Simulation summary

According to DFT-PBEsol, Hf4PtPd in P4/mmm, #123 ((001) in-plane biaxial strain of -1.5%) has a cell volume per atom of 19 Å³/atom.
According to SCAN+rVV10, RbCuMnTe2 in I-4m2, #119 (-1.2% uniaxial strain parallel to [001]) has a calculated electronic band gap of 0.6 eV.
According to TASK, MnPt4Ni3 in I4/mmm, #139 has a calculated electronic band gap of 0.0 eV.
At the hybrid DFT (HSE06) level, HfAgZn2 in Fm-3m, #225 shows a stiffness matrix element C44 of 60.33 GPa, a ν (Hill average) of 0.334, a speed of sound (longitudinal, polycrystalline) of 3.932 km s⁻¹, a shear sound speed (polycrystalline) of 1.962 km s⁻¹ and a Debye temperature derived from elastic moduli of 256.2 K.
At the hybrid DFT (HSE06) level, ramsdellite-type titania (+1.5% uniaxial strain parallel to [010]) shows a longest Ti bond length in the first coordination shell of 2.047 Å and an avg. transverse strain ε_T of -0.324 %.
At the DFT-PBEsol level, Hg3Be2Se4Te in Imm2, #44 shows a cell volume per atom of 24 Å³/atom.
According to optB86b-vdW, VCrN in P-31m, #162 has a calculated electronic band gap of 0.0 eV.
At the HSE06+D3(BJ) level, C4H5BrClN3 in P-1, #2 (at 0.5 GPa) (remark: doubtful) shows an effective mass of electrons of 3.41 m0.
At the MACE-MPA-0 (machine-learned potential) level, Ta3FeCo7Sn in R3m, #160 (at 3 GPa) shows a cell volume per atom of 13 Å³/atom.
At the DFT-PBEsol level, Ba2ZnO3 in P-3m1 shows a cell volume per atom of 16 Å³/atom. Experiment gives Ba2ZnO3 (C2/c) a volume of 17.36 Å³/atom (diffraction).
According to SCAN0, AlGaN2 in P3m1 (+1.2% uniaxial strain along [11-20]) has a calculated E_g (direct) of 4.698 eV.
According to SevenNet-l3i5 (machine-learned potential), 4H-zinc sulphide (+1% uniaxial strain parallel to [0001]) has a strain energy of 0.661 meV/atom and a tension-positive uniaxial stress of 1.047 GPa.